## KYS2 (R-3m)
GW (G0W0 from PBE) results
calculated electronic band gap: 3.8 eV
expt.: KYS2 (R-3m): optical gap = 4.01 eV (at room temperature, from photoluminescence excitation spectra, on an Eu-doped single crystal)

## GeHf2Si3V2 (Pm), on the lattice of Ti2V2Si3Ge
GGA-PBE results
density of states N(E) averaged over approximately EF ± 0.2 eV: 0.530 states/eV per atom

## CuLiSb6Zr4 (I-42m), -2% uniaxial strain along [110]
GGA-PBEsol results
average strain perpendicular to the loading direction: 0.732 %

## palladium(II) selenide (PdSe) (P63mc)
r2SCAN meta-GGA results
mean atomic volume: 22 Å^3/atom
expt.: PdSe (P42/mbc): volume = 19.50 Å³/atom (153 K, diffraction)

## Cs6Se6SnZn (Cm), on the lattice of Cs6ZnSnS6
GGA-PBEsol results
average electron effective mass: 0.41 m0

## HfN4Nb2V (P2/m), on the lattice of HfTaNb2N4
DFT-LDA results
density of states N(E) averaged over approximately EF ± 0.2 eV: 0.576 states/eV per atom
spin polarization P close to the Fermi level: 8.98 %
max. atomic spin moment ms: 0.378 μ_B

## GaTaC2 (P63mc)
PET-OMat-S+D3(BJ) (machine-learned potential) results
mean atomic volume: 13 Å^3/atom

## fcc copper
rSCAN results
mean atomic volume: 11 Å^3/atom
expt.: volume = 11.58 Å³/atom (diffraction)

## potassium hexachlorotungstate(IV) (K2WCl6) (Fm-3m)
PET-OMat-S (machine-learned potential) results
mean atomic volume: 28 Å^3/atom

## Mn3AlC (Pm-3m), spins ferromagnetic
GGA-PBEsol results
net magnetization: 0.8 μB/atom
expt.: Mn3AlC (Pm-3m): saturation moment per atom = 0.756 μB

## Al2As3GaInP (Pm), +1% biaxial strain in the (001) plane
RPBE results
remark: doubtful
average electron effective mass: 0.10 m0

## cubic sodium bismuthide, at 2 GPa
r2SCAN meta-GGA results
mean atomic volume: 25 Å^3/atom

## Ge7Pb (P3m1)
GGA-PBE results
density of states N(E) averaged over approximately EF ± 0.2 eV: 0.140 states/eV per atom

## Co2Cu (P-3m1)
GGA-PBE results
heat of formation: 0.1 eV/atom

## CSi3 (Pm)
rev-vdW-DF2 results
mean atomic volume: 15 Å^3/atom

## Ge2PBr, sheet, -1.2% biaxial strain in its plane
GGA-PBE results
IP: 5.5 eV